Calculated properties

Rh₂CoY₂Ge (No. 12) / GGA-PBEsol / enthalpy of formation: -0.73 eV per atom
MoTlOCl4 (C2), -0.75% biaxial strain in the (100) plane / vdW-DF-C09 / calculated band gap: 0.00 eV
ZnLi₃ (No. 194) / GGA-PBEsol / calculated band gap: 0.00 eV
SrNaSb (No. 216) / LDA / enthalpy of formation: -0.81 eV per atom
HfRh2Cu (P4/mmm) / HSE / calculated band gap: 0.00 eV
Ge2PN3 (P21) / PET-OMAD-S (machine-learned potential) (remark: doubtful: it relaxed to a cell whose proportions differ from the given one's by over 8%) / aggregate shear-wave velocity VS: 3.553 km/s / Debye temperature (elastic): 509.1 K
InAlAsBi (No. 59) / PET-OMAD-S (machine-learned potential) / incompressibility: 56 GPa
L12 AlCu₃ / GGA-PBEsol / enthalpy of formation: -0.19 eV per atom [experiment: AlCu3 (phase not stated): formation enthalpy -16.8 kcal/mol (298 K)]
Y2VAsO8 (I-4m2) / mBEEF / enthalpy of formation: -3.02 eV per atom
Bi₃SbSe₂Te₄ (No. 160), ε_[11̄00] = +1.5%, uniaxial / PET-OMat-S+D3(BJ) (machine-learned potential) / volume: 31.7 Å³ per atom
Sb₂N₂TeSe (No. 2) / rVV10 / enthalpy of formation: 0.00 eV per atom
V₄TaZr₃Ge₄ (No. 107) / GGA-PBEsol / C33: 336.2 GPa / C44: 98.40 GPa / polycrystalline Poisson's ratio ν (Hill average): 0.307 / longitudinal acoustic velocity (polycrystalline average): 5.783 km/s / aggregate shear-wave velocity VS: 3.053 km/s / Debye temperature (elastic): 403.3 K
Co₂YP₂ (No. 139), -2.4% (100) biaxial strain / LDA (VWN) / calculated band gap: 0.00 eV
orthorhombic tridymite (SiO₂) (No. 20), ε_[100] = +0.8%, uniaxial / Tersoff (force field) / volume: 15.8 Å³ per atom [experiment: unstrained SiO2 (C2221): volume 15.08 Å³/atom (diffraction)]
HfVW (P4/nmm) / MACE-MPA-0 (machine-learned potential) (remark: without LO-TO splitting) / highest-frequency Γ mode without LO–TO splitting: 248 1/cm
LiZn2AlSe4 (I-4) / GGA-PBEsol / volume: 22.4 Å³ per atom
InAlY₂I₈ (No. 2) / GW (G0W0 from r2SCAN) / calculated direct gap Eg,dir: 2.153 eV
NiO (Fm-3m) / PBEsol+DMFT (remark: not the ground state) / largest persistent d-electron local moment in the paramagnet: 1.886 μ_B / largest unscreened (instantaneous) d-shell local moment: 1.915 μ_B
ZnLiKTe₂ (No. 156) / SevenNet-l3i5 (machine-learned potential) (remark: without LO-TO splitting) / highest-frequency Γ mode without LO–TO splitting: 304 1/cm
RbTe (No. 55) / GGA-PBEsol / enthalpy of formation: -0.81 eV per atom
CrTi₂ (No. 63), ε_[010] = +2.4%, uniaxial / WC / calculated band gap: 0.00 eV
CdZnSeTe (I212121), at 4 GPa / HSE (remark: without LO-TO splitting) / highest-frequency Γ mode without LO–TO splitting: 222 1/cm
NaCl-type NaBr, at 3 GPa / GGA-PBEsol / volume: 23.4 Å³ per atom [experiment: NaBr (Fm-3m) at ambient pressure: volume 26.65 Å³/atom (305 K, diffraction)]
HfSc₂SrO₆ (No. 146) / GGA-PBEsol / εs: 18.1